| compound | space group | case | method | remark | result | lab value |
|---|---|---|---|---|---|---|
| Mn₂AlGaGe₂ | Imma, #74 | - | SOGGA | - | D(E) averaged from about 0.4 eV below to about 0.4 eV above EF 0.540 states/eV per atom; spin polarization near the Fermi level -41.14 %; maximum local spin moment 1.708 Bohr magnetons; mixing energy relative to MnGaGe and MnAlGe in the P4/nmm structure 0.763 meV per atom | - |
| Hf₃ZrSeTe₇ | - | bismuth incorporated on the hafnium sublattice (site 1 of 3) in a sheet, substitution level 1/12 | r2SCAN+rVV10 | doubtful | work function φ 5.24 eV | - |
| B27 TiSi | - | silver incorporated on the silicon sublattice, substitution level 1/16 | HSE | - | substitutional energy 2.88 eV | - |
| In₂Sb₃GaTe₉ | Cm, #8 | - | DFT-LDA | - | calculated Eg 0.00 eV | - |
| ZnVO₃ | Cmcm, #63 | - | HSE | - | calculated HOMO-LUMO gap 3.877 eV; maximum local spin moment 0.797 Bohr magnetons | - |
| In₂AlAs₃ | C2, #5 | (1 0 0) face, slab thickness = 6.3 Å | BLYP | doubtful: it includes the strain energy of another functional's geometry | surface energy σ 0.48 J/m^2 | - |
| chalcopyrite CuAlS₂ | - | - | PET-OMat-S (machine-learned potential) | - | atomic volume 18.7 Å³/atom | volume = 18.57 Å³/atom (diffraction) |
| Mg₄La₂IrRh | Amm2, #38 | - | HISS | - | D(E) averaged from about 0.4 eV below to about 0.4 eV above EF 0.504 states/eV per atom | - |
| hexagonal diamond Si | P6₃/mmc, #194 | cadmium on a lattice site, substitution level 1/48 | DFT-LDA | doubtful | total magnetic moment per cell 0.000 Bohr magnetons | - |
| PbSnSSe | P2/m, #10 | - | r²SCAN | - | lattice parameter along the a axis 7.346 Å; lattice constant b 4.242 Å; lattice parameter c 7.350 Å | - |
| SrRh₂Sn₂ | P4/nmm, #129 | (1 0 0) face, slab thickness = 9.0 Å | HSE | doubtful: it includes the strain energy of another functional's geometry | surface energy σ 1.02 J/m^2 | - |
| ScZn₃GaO₆ | R3m, #160 | - | HSE | - | lattice parameter along the a axis 3.262 Å; lattice parameter c 41.29 Å | - |
| WMoS₂Te₂ | - | neutral sulfur vacancy (next to 2 Mo and 1 W) in a sheet, 36-atom cell, μi = μi(pure element) | GGA-PBEsol | - | E_f 3.41 eV | - |
| delta-Pd₂Al₃ | P3̄m1, #164 | (112̄0) face, slab thickness = 6.3 Å | r2SCAN+D3(BJ) | - | work function φ 4.69 eV | - |
| AgCu₂PS₄ | Pmn2₁, #31 | - | revPBE0 | - | calculated largest energy gap near the Fermi level 3.189 eV; calculated HOMO-LUMO gap 3.189 eV | - |
| RhPt₂Cu₅ | I4/mmm, #139 | - | GGA-PBEsol | - | D(E) averaged from about 0.4 eV below to about 0.4 eV above EF 0.825 states/eV per atom | - |
| RbGaPH | P3m1, #156 | - | r²SCAN | - | lattice parameter along the a axis 3.959 Å; lattice parameter c 6.285 Å | - |
| Ir₂CoZn | I4̄m2, #119 | (1 0 0) face, slab thickness = 7.4 Å | PBEsol+DMFT | - | largest local d moment surviving at long times in the paramagnet 1.054 Bohr magnetons; max. d-shell μ_inst 1.679 Bohr magnetons; effective mass enhancement 1.869 | - |
| W₅S₇Se₃ | Cm, #8 | - | rVV10 | - | harmonic average of the effective mass of holes over crystal directions 0.743 m_0 | WS1.4Se0.6 (hexagonal monolayer, P63/mmc): hole mass = 0.5 m_e (monolayer, nano-ARPES) |
| NaAg₃ZrSeS₃ | R3m, #160 | - | GGA-PBEsol | - | static dielectric constant κ 7.4 | - |
| In3GaN2As2 | Amm2 | neutral N-on-As antisite, 32-atom cell, from the pure elements | r²SCAN | - | E_f 0.39 eV | - |
| rock-salt YN | Fm-3m | Cr substituting for Y, 1 in 16 | r²SCAN | - | substitutional energy 3.72 eV | - |
| Co₆PdPt₃Ni₆ | Fmm2, #42 | - | r²SCAN | - | D(E) averaged from about 0.4 eV below to about 0.4 eV above EF 0.874 states/eV per atom; spin polarization near the Fermi level -69.47 %; maximum local spin moment 2.107 Bohr magnetons; mixing energy relative to Co₃Pt₂Ni₃ and Co₃Pd₂Ni₃ in the Pmmm structure -0.368 meV per atom | - |
| Sr4SeTe3 | Cmmm | - | LAK | doubtful | CBM effective mass 0.38 m_0 | - |